First-principles data

- TiW (space group Cmmm): LDA (remark: without LO-TO splitting) maximum zone-center phonon frequency (no LO-TO splitting) 249 cm-1
- ScN (space group P63/mmc), +0.75% biaxial strain in the (0001) plane: LDA atomic volume 13.0 Å³/atom [measured: unstrained ScN (Fm-3m): volume = 11.46 Å³/atom (diffraction)]
- tetragonal MoO₂ (space group #136), on the lattice of HfO2: GGA-PBEsol mean NN distance 2.017 Å, average distance from the Mo site to its 6 nearest neighbors 2.083 Å
- tetragonal SrPbTi₂S₆ (space group #123): GGA-PBEsol enthalpy of formation -1.20 eV/atom
- WC-type VN: GGA-PBE enthalpy of formation -1.20 eV/atom [measured: VN (Fm-3m): formation enthalpy = -52 kcal/mol (298 K)]
- cubic PrCrSe₃ (space group #221): GGA-PBEsol calculated density 6.454 g cm⁻³, mean NN distance 2.599 Å, lattice constant a 4.800 Å, average distance from the Se site to its 2 nearest neighbors 2.400 Å
- hexagonal WMoS₂Te₂ (space group #187), +2.25% shear strain between [11-20] and [0001]: r2SCAN+rVV10 lowest zone-center optical phonon frequency (negative if imaginary) 22.97 cm-1
- tetragonal ThCu₂Sn₂ (space group #129), +1% biaxial strain in the (001) plane: r²SCAN elastic strain energy 1.007 meV/atom, mean in-plane stress σ_∥ (positive = tensile) 0.814 GPa
- cubic Hf₃Ge (space group #223), on the lattice of Nb3Ge: r²SCAN bulk modulus 208 GPa
- Sr3As4 (space group Fdd2): MACE-MPA-0 (machine-learned potential) atomic volume 28.8 Å³/atom [measured: volume = 28.30 Å³/atom (diffraction)]
- orthorhombic MnHfSi (space group #63): r²SCAN (remark: doubtful) atomic volume 15.3 Å³/atom
- cubic C (space group #227), -1% biaxial strain in the (111) plane: PET-OMat-S (machine-learned potential) elastic strain energy 4.421 meV/atom, mean in-plane stress σ_∥ (positive = tensile) -12.63 GPa